Q: What does r²SCAN+rVV10 give for Ag4Sn2Te5 (space group R-3m)?
A: The volume is 29 Å³ per atom.

Task: estimate the r²SCAN+rVV10 result for orthorhombic C4H8N2O4 (space group No. 61).
Answer: volume 8 Å³ per atom
In experiments on it, the volume is 8.38 Å³/atom (120 K, diffraction).

Q: What does r2SCAN give for tetragonal Ta4PuO12 (space group No. 139)?
A: The volume is 14 Å³ per atom.

Q: What does r²SCAN+rVV10 give for monoclinic ZrBaCl6 (space group No. 15)?
A: The volume is 28 Å³ per atom.

Task: estimate the r²SCAN+rVV10 result for monoclinic Ca3Ba2Sb4 (space group No. 14).
Answer: volume 34 Å³ per atom

Q: What does r2SCAN give for orthorhombic Ag3GeS4 (space group No. 31)?
A: The volume is 22 Å³ per atom.

Task: estimate the r²SCAN+rVV10 result for monoclinic ZrH2I6 (space group No. 15).
Answer: volume 35 Å³ per atom

Task: estimate the r2SCAN result for orthorhombic Cu5AgS4 (space group No. 59).
Answer: volume 18 Å³ per atom

Q: What does r2SCAN give for orthorhombic Ga6Co6Y (space group No. 71)?
A: The volume is 14 Å³ per atom.

Q: What does r2SCAN give for Sc6IrCu5 (space group Cmmm)?
A: The volume is 17 Å³ per atom.

Q: What does r²SCAN+rVV10 give for tetragonal Bi2MgScBa (space group No. 119)?
A: The volume is 32 Å³ per atom.

Task: estimate the r2SCAN result for NiPdS2 (space group P-4m2).
Answer: volume 17 Å³ per atom

Q: What does r²SCAN+rVV10 give for orthorhombic Bi2SnIn6 (space group No. 38)?
A: The volume is 29 Å³ per atom.

Q: What does r²SCAN+rVV10 give for monoclinic Mn5Te8 (space group No. 12)?
A: The volume is 26 Å³ per atom.

Task: estimate the r2SCAN result for orthorhombic GaRhSr6 (space group No. 38).
Answer: volume 43 Å³ per atom

Task: estimate the r²SCAN+rVV10 result for rhombohedral Pb3P2O8.
Answer: volume 13 Å³ per atom
Experiment gives Pb3P2O8 (C2/c) a volume of 13.94 Å³/atom (298 K, diffraction).

Q: What does r²SCAN+rVV10 give for RbEu2Br5 (space group I4/mcm)?
A: The volume is 31 Å³ per atom.

Q: What does r2SCAN give for tetragonal Au2PdSc3 (space group No. 123)?
A: The volume is 19 Å³ per atom.

Q: What does r²SCAN+U give for monoclinic TaUYb2O6 (space group No. 12)?
A: The volume is 14 Å³ per atom.

Task: estimate the r²SCAN+rVV10 result for triclinic C13H10BrClN2PdS (space group No. 2).
Answer: volume 12 Å³ per atom

Q: What does r2SCAN give for Na2As3 (space group Fmmm)?
A: The volume is 25 Å³ per atom.

Q: What does r2SCAN give for tetragonal Rh5Zr3Si2 (space group No. 127)?
A: The volume is 16 Å³ per atom.

Q: What does r²SCAN+rVV10 give for trigonal YGdPBr2 (space group No. 156)?
A: The volume is 27 Å³ per atom.

Task: estimate the r2SCAN result for MnSe (space group Amm2).
Answer: volume 24 Å³ per atom
In experiments on MnSe (P63mc), the volume is 24.70 Å³/atom (diffraction).